Calculations on InBi in Fm-3m with PBE yield a density of states N(E) averaged over approximately E_F ± 0.2 eV of 0.684 states/eV per atom and an average Fermi velocity of 10.57 10⁵ m/s.
Calculations on PtCo3Ge2Si2 in Pm (+2% uniaxial deformation along [001], cell otherwise fixed) with WC yield a density of states N(E) averaged over approximately E_F ± 0.2 eV of 0.387 states/eV per atom.
With r²SCAN, we obtain for NbWO5 in I4mm (at 4 GPa) a density of states N(E) averaged over approximately E_F ± 0.2 eV of 0.263 states/eV per atom.
Calculations on SnSi3C2Ge2 in Pm (+1.6% (010) biaxial strain) with rSCAN yield a density of states N(E) averaged over approximately E_F ± 0.2 eV of 0.048 states/eV per atom.
With PBEsol, we obtain for CsCl-type TiRu a density of states N(E) averaged over approximately E_F ± 0.2 eV of 0.269 states/eV per atom, a Voigt–Reuss–Hill shear modulus of 117.7 GPa, a Hill Young's modulus E_H of 302.5 GPa, an elastic tensor component C11 of 451.4 GPa, an elastic tensor component C12 of 126.7 GPa and an elastic tensor component C44 of 94.66 GPa.
Calculations on TiAu in Pm-3m (at the lattice parameters of TiFe) with PBE yield a density of states N(E) averaged over approximately E_F ± 0.2 eV of 1.293 states/eV per atom, an average Fermi velocity of 3.752 10⁵ m/s and a largest atomic spin magnetic moment of 0.000 μB. As measured, unstrained TiAu (orthorhombic Pmma) has an ordered moment of 0.15 μB (for Ti, neutron diffraction).
With AM05, we obtain for GaAlSb2 in Cm (-2% biaxial strain in the (001) plane) a density of states N(E) averaged over approximately E_F ± 0.2 eV of 0.383 states/eV per atom, a strain-induced change in total energy of 7.021 meV/atom and an average of the two in-plane principal stresses (tension taken as positive) of -2.494 GPa.
With PBE, we obtain for NiHgGe4 in P4/mmm (at 6 GPa) a density of states N(E) averaged over approximately E_F ± 0.2 eV of 0.509 states/eV per atom.